DFT results

When HgTe (mercuric telluride) (space group Cmcm, no. 63) is calculated with r2SCAN+D4, the volume is 28.8 Å^3/atom. As measured, HgTe (F-43m) has a volume of 33.70 Å³/atom (diffraction).
We ran PBE on AlSb (aluminium antimonide) (space group Pa-3, no. 205) and found that its ρ is 4.50 g/cm³, its energy relative to the most stable decomposition products is 115 meV/atom, its cohesive energy is 3.12 eV per atom and its density of states at the Fermi energy is 0.00 per eV per atom. In experiments on AlSb (F-43m), the cohesive energy is 3.52 eV per atom. In experiments on AlSb (zincblende, F-43m), the density is 4.22 g/cm³.
We ran HSE06 on RbScO2 (space group I-42d) and found that its formation energy from the elements is -2.77 eV per atom.
When Cd3SnAs2Te2 (space group Pmc21) is calculated with PBEsol, the formation energy from the elements is -0.18 eV per atom.
We ran evGW0 on Li4Pt5O12 (space group C2/c, no. 15) and found that its calculated E_g is 3.25 eV.
When BaMgSe2 (space group R-3m, no. 166) is calculated with r2SCAN+rVV10, the volume is 27.5 Å^3/atom.
We ran r2SCAN+rVV10 on K2Al2Si3O10·2H2O (space group Fdd2) and found that its ρ is 2.18 g/cm³, its energy relative to the most stable decomposition products is 19 meV/atom and its cohesive energy is 5.45 eV per atom.
We ran r2SCAN+U on Ruddlesden-Popper Sr3Fe2O6 and found that its volume is 13.8 Å^3/atom.
We ran r2SCAN on LiBaVO4 (space group C2/m) and found that its net spin moment is 0.00 Bohr magnetons per atom.
When beta-lead difluoride is calculated with PBE, the volume is 18.0 Å^3/atom. Experimentally, it has a volume of 17.46 Å³/atom (diffraction).
When MoCl3 (space group Pmmn) is calculated with PBE, the volume is 32.4 Å^3/atom. Experimentally, MoCl3 (C2/c) has a volume of 22.32 Å³/atom (diffraction).
When Ba2AgReO6 (space group C2/m, no. 12) is calculated with r2SCAN, the formation energy from the elements is -2.21 eV per atom.
When LuCoNi2B2 (space group P6/mmm, no. 191) is calculated with r2SCAN, the volume is 10.6 Å^3/atom.
We ran r2SCAN+U on Hg2MnF6 (space group P-31m, no. 162) and found that its ρ is 7.15 g/cm³ and its energy relative to the most stable decomposition products is 74 meV/atom.
We ran PBEsol+DMFT at 600 K on NiFeO(PO4) (space group C2/c, no. 15) (double counting: following, kelvin: 600) and found that its relative DMFT spectral weight of the magnetic ions at the poorer gap edge (taken as 0 for no gap or a gap set by a wide band) is 36 %.
When CuI (space group P-3m1) is calculated with HSE06, the calculated minimum direct energy gap is 2.90 eV. Measurements on CuI (F-43m) find a band gap of 2.95 eV (298 K).